Crystal, Symmetry, System, Functional, Remark, Result, expt.
MgVGe, P4/nmm, "neutral vacant vanadium site, 24-atom cell, μi = μi(pure element)", PET-OMAD-S (machine-learned potential), -, defect formation energy 1.89 eV, -
SrSe2, C2/c, "P substituting for Se, 1 in 16", HSE06, -, computed largest gap near EF 1.188 eV; computed energy separation between the highest filled and lowest empty states 1.188 eV; cell spin magnetic moment 1 μ_B; largest atomic spin magnetic moment 0.316 μ_B, -
LaRuPd2Al4, R-3m, "neutral Pd antisite on the Al site (13-fold site), 32-atom cell, μi = μi(pure element)", HSE06, doubtful: it includes the strain energy of another functional's geometry, defect formation energy 1.29 eV, -
Ta3NbO10, P1, "neutral Ta vacancy (site 1 of 3), 28-atom cell", PBEsol, -, computed largest gap near EF 1.211 eV; computed energy separation between the highest filled and lowest empty states 1.211 eV, -
MgSiO3 post-perovskite, -, "substitutional Ti impurity at the Mg site, substituted fraction x = 1/10", r2SCAN, doubtful: two programs disagree under PBEsol, largest atomic spin magnetic moment 1.411 μ_B, -
HfNb2WN4, P-6m2, "neutral native N interstitial, 32-atom cell, μi = μi(pure element)", MACE-MPA-0 (machine-learned potential), -, defect formation energy 1.25 eV, -
KCrOsO6, P312, "(11-20) surface, thickness t = 10.2 Å", PBEsol, not the ground state, ionisation energy 5.54 eV, -
Ga3NAsSb, Imm2, "(010) surface, thickness t = 9.8 Å", HSE06, -, density of states within about 0.2 eV of the Fermi energy 0.120 states/eV per atom, -
LiLa2FeO6, R-3, "substitutional Lu impurity at the La site, substituted fraction x = 1/8", r2SCAN+rVV10, not the ground state, cell spin magnetic moment 12 μ_B; largest atomic spin magnetic moment 2.441 μ_B, -
Ba2SiO2S2, P2_1/m, "(010) surface, thickness t = 15.1 Å", PBEsol, -, conduction band minimum below the vacuum level 2.32 eV, -
ScZr2Bi, Cmcm, -, PBEsol, -, minimum optical phonon frequency ω_min at the Γ point (imaginary modes negative) 47.66 1/cm, -
wolframite-type NiMoO4, -, "substitutional Cd impurity at the Ni site, substituted fraction x = 1/4", r2SCAN, not the ground state, computed largest gap near EF 1.656 eV; computed energy separation between the highest filled and lowest empty states 1.656 eV, "undoped NiMoO4 (P2/c): band gap 1.7 eV (polycrystal, 295 K, optical reflectance edge)"
PuCl3, -, 2D form, PBEsol, -, electron work function 5.52 eV, -
Nb4O5, P42/nmc, "Hf substituting for Nb, 1 in 16", PBEsol, doubtful: this method may have relaxed the cell to another structure than the given one, density of states within about 0.4 eV of the Fermi energy 0.344 states/eV per atom, -
PbGe4SeSTe3, Cm, -, r2SCAN, -, orientationally averaged effective hole mass (harmonic average) 0.354 m₀; PbGe4S2Te3–PbGe4Se2Te3 mixing energy (Cm endmembers as reference) 1.336 meV per atom, -
LaAgF4, P4/mmm, "(101) surface, thickness t = 9.9 Å", vdW-DF-cx, doubtful: it includes the strain energy of another functional's geometry, surface energy σ 0.52 J m-2, -
Zr2InN, P6_3/mmc, "substitutional Pb impurity at the In site, substituted fraction x = 1/8", r2SCAN, "doubtful: the k-mesh, or the interpolation on it, may be too coarse", cell parameter along the c axis 14.92 Å; average distance from the dopant site to its 12 nearest neighbors 3.208 Å; relative variation of the volume per atom 0.138 %, -
Pd5SnSe2, I4/mmm, "2D form, 2-layer slab", HSEsol, -, computed Eg 0.00 eV, -
Cs2TlMnCl6, -, "(110) film, about 8 Å thick (on the ordered crystal's own axes), with F for the outermost Cl", PBEsol, -, ionisation energy 5.65 eV, -
La2TiIr4Ge3, C222, -, r2SCAN+rVV10, -, density of states within about 0.4 eV of the Fermi energy 0.624 states/eV per atom, -
TaMoSe4, -, "Sb substituting for Se (next to 3 Ta) in a sheet, 1 in 24", HSE06, doubtful: it includes the strain energy of another functional's geometry, substitutional energy 2.51 eV, -
HfNiP, P6_3/mmc, "(11-20) surface, thickness t = 7.4 Å", r2SCAN, -, surface energy σ 2.25 J m-2, -
Heusler ScAu2Al, -, "(110) surface, thickness t = 6.9 Å", HSE06, doubtful: it includes the strain energy of another functional's geometry, surface energy σ 1.17 J m-2, -
V6WMo, Amm2, "substitutional Fe impurity at the Mo site, substituted fraction x = 1/4", HSE06, -, density of states within about 0.4 eV of the Fermi energy 0.843 states/eV per atom, -
MnCoPtAl, F-43m, "(110) surface, 8.4 Å film", PBEsol+DMFT, -, largest local d moment surviving at long times in the paramagnet 3.921 μ_B; instantaneous d-shell moment (maximum over sites) 4.015 μ_B, -
TaTi2Ni3Al18, C2, -, SevenNet-l3i5 (machine-learned potential), doubtful: it relaxed to a cell whose proportions differ from the given one's by over 8%, TiNiAl6–TaNiAl6 mixing energy (C2 endmembers as reference) -0.396 meV per atom, -
BaYZn2Ge2, P-3m1, "(11-20) surface, thickness t = 4.2 Å", r2SCAN, -, electron work function 3.21 eV, -
Sn2AsTe, P-3m1, "substitutional Cl impurity at the Te site (site 2 of 2), substituted fraction x = 1/9", PET-OMAD-S (machine-learned potential), -, substitutional energy -0.71 eV, -
CsSnSb, P3m1, "substitutional Te impurity at the Sb site, substituted fraction x = 1/9", HSE06, doubtful: it includes the strain energy of another functional's geometry, substitutional energy 0.13 eV, -
Na4Cd4As3P, P-43m, -, PBEsol, -, transverse sound velocity vt of the polycrystalline aggregate 2.328 km/s; elastic Debye temperature θD 272.9 K, -
Ti2Nb5Mo, I4/mmm, "(100) surface, thickness t = 4.6 Å", r2SCAN+D3(BJ)-ATM, -, computed Eg 0.00 eV, -
In7As6Sb, P1, "S substituting for As (site 5 of 6), 1 in 12", r2SCAN+D3(BJ)+SOC, doubtful: it includes the strain energy of another functional's geometry, substitutional energy -0.06 eV, -